First-principles data

r2SCAN meta-GGA gives Hf₃TiPd₂ in P4mm ((001)-plane biaxial strain: -2.4%) (remark: without LO-TO splitting) a top zone-centre optical mode of 260 cm-1.
DFT (PBEsol) gives SrAuAs in P-6m2 (with the lattice vectors of SrAuP) (remark: without LO-TO splitting) a top zone-centre optical mode of 218 cm-1.
DFT (PBEsol) predicts that ZrSi₃CGe₃ in Amm2 (remark: without LO-TO splitting) has a top zone-centre optical mode of 766 cm-1.
r2SCAN meta-GGA gives Sb₂TlO₄F in C2/m (remark: without LO-TO splitting) a top zone-centre optical mode of 518 cm-1.
MACE-MPA-0 (machine-learned potential) gives Ta8SiGe3 in P422 (remark: without LO-TO splitting) a top zone-centre optical mode of 348 cm-1.
HSE06 hybrid DFT predicts that Zn4SeSPo2 in I-4 (remark: without LO-TO splitting) has a top zone-centre optical mode of 276 cm-1.
HSE06 hybrid DFT predicts that Ga4PAsSb2 in Pmm2 (+1.5% uniaxial strain along [010]) (remark: without LO-TO splitting) has a top zone-centre optical mode of 328 cm-1.
MEAM (force field) gives L12 Fe3Pt in Pm-3m (-1.5% biaxial strain in the (111) plane) (remark: without LO-TO splitting) a top zone-centre optical mode of 245 cm-1.
rVV10 predicts that InGa₃Te₂S₂ in P3m1 (at 3 GPa) (remark: without LO-TO splitting) has a top zone-centre optical mode of 295 cm-1.
PET-OMAD-S (machine-learned potential) predicts that Pt₂AgZn in Pmmm (remark: without LO-TO splitting) has a top zone-centre optical mode of 201 cm-1.
r2SCAN meta-GGA gives ScNiAs in F-43m (with the lattice vectors of ScPdAs) (remark: without LO-TO splitting) a top zone-centre optical mode of 199 cm-1.
r2SCAN meta-GGA predicts that Ba₂LaRuO₆ in P-1 (remark: not the ground state; without LO-TO splitting) has a top zone-centre optical mode of 740 cm-1.
r2SCAN+D3(BJ) predicts that GaS in R-3m (remark: without LO-TO splitting) has a top zone-centre optical mode of 367 cm-1. Experiment gives GaS (3R rhombohedral R-3m) a highest zone-centre phonon of 362 cm⁻¹ (film, Raman).
HSE06 hybrid DFT gives WRh2Ni in I4/mmm (remark: without LO-TO splitting) a top zone-centre optical mode of 242 cm-1.
DFT (PBEsol) predicts that Sr₂Cr₃As₂O₂ in I-4m2 (at 4 GPa) (remark: without LO-TO splitting) has a top zone-centre optical mode of 517 cm-1.
r2SCAN+D3(BJ) predicts that orthorhombic ZnSiN2 in Pna21 (-1% biaxial strain in the (001) plane) (remark: without LO-TO splitting) has a top zone-centre optical mode of 966 cm-1.
PET-MAD-S 1.6+D3(BJ) (machine-learned potential) gives NaInH₄ in Cmcm (remark: without LO-TO splitting) a top zone-centre optical mode of 1746 cm-1.
PET-MAD-S 1.6 (machine-learned potential) gives Mg4CdTe5 in R3m (remark: without LO-TO splitting) a top zone-centre optical mode of 290 cm-1.
SevenNet-0 (machine-learned potential) gives TaIr5 in Cmmm (+1.5% biaxial strain in the (001) plane) (remark: without LO-TO splitting) a top zone-centre optical mode of 147 cm-1.
HSE06 hybrid DFT gives SrLa2Hg3 in P4/mmm (+4.5% shear strain between [100] and [001]) (remark: without LO-TO splitting) a top zone-centre optical mode of 106 cm-1.
PET-OMAD-S (machine-learned potential) predicts that hexagonal HfB₂ (remark: without LO-TO splitting) has a top zone-centre optical mode of 762 cm-1.
DFT (PBEsol) predicts that tetragonal SrCuO₂ (uniaxial [100] strain of +2.25%, laterally clamped) (remark: without LO-TO splitting) has a top zone-centre optical mode of 511 cm-1. In the lab, unstrained SrCuO2 (Cmcm) shows a highest zone-centre phonon of 580 cm⁻¹ (single crystal, polarized far-infrared reflectivity fit).
SevenNet-l3i5 (machine-learned potential) gives CdIn₂GeSbAs₃ in Cm (uniaxial [010] strain of +1.5%, laterally clamped) (remark: without LO-TO splitting) a top zone-centre optical mode of 218 cm-1.
DFT (PBEsol) gives Zr₂TiNb₆ in Fmmm (at 3 GPa) (remark: without LO-TO splitting) a top zone-centre optical mode of 194 cm-1.
r2SCAN meta-GGA predicts that La₂CoNiO₆ in R-3 (remark: without LO-TO splitting) has a top zone-centre optical mode of 576 cm-1.
MACE-MPA-0+D3(BJ) (machine-learned potential) gives In₃AlAs₂Sb₂ in P3m1 (at 6 GPa) (remark: without LO-TO splitting) a top zone-centre optical mode of 362 cm-1.
vdW-DF-C09 gives BaLiSn in P6₃/mmc (remark: without LO-TO splitting) a top zone-centre optical mode of 307 cm-1.
DFT (PBEsol) predicts that TaWMoN₃ in R3 (remark: without LO-TO splitting) has a top zone-centre optical mode of 561 cm-1.
PET-OMat-S (machine-learned potential) predicts that orthorhombic Cu2GeSe3 in Imm2 (-1% biaxial strain in the (010) plane) (remark: without LO-TO splitting) has a top zone-centre optical mode of 253 cm-1.
MACE-MPA-0 (machine-learned potential) predicts that Ni₂SnSb in R-3m (remark: without LO-TO splitting) has a top zone-centre optical mode of 160 cm-1.
r2SCAN meta-GGA gives KNaCdO₂ in C2/m (with the lattice vectors of RbNaCdO₂) (remark: without LO-TO splitting) a top zone-centre optical mode of 480 cm-1.
PET-OMAD-S (machine-learned potential) predicts that In5AlP6 in Pmm2 (remark: without LO-TO splitting) has a top zone-centre optical mode of 407 cm-1.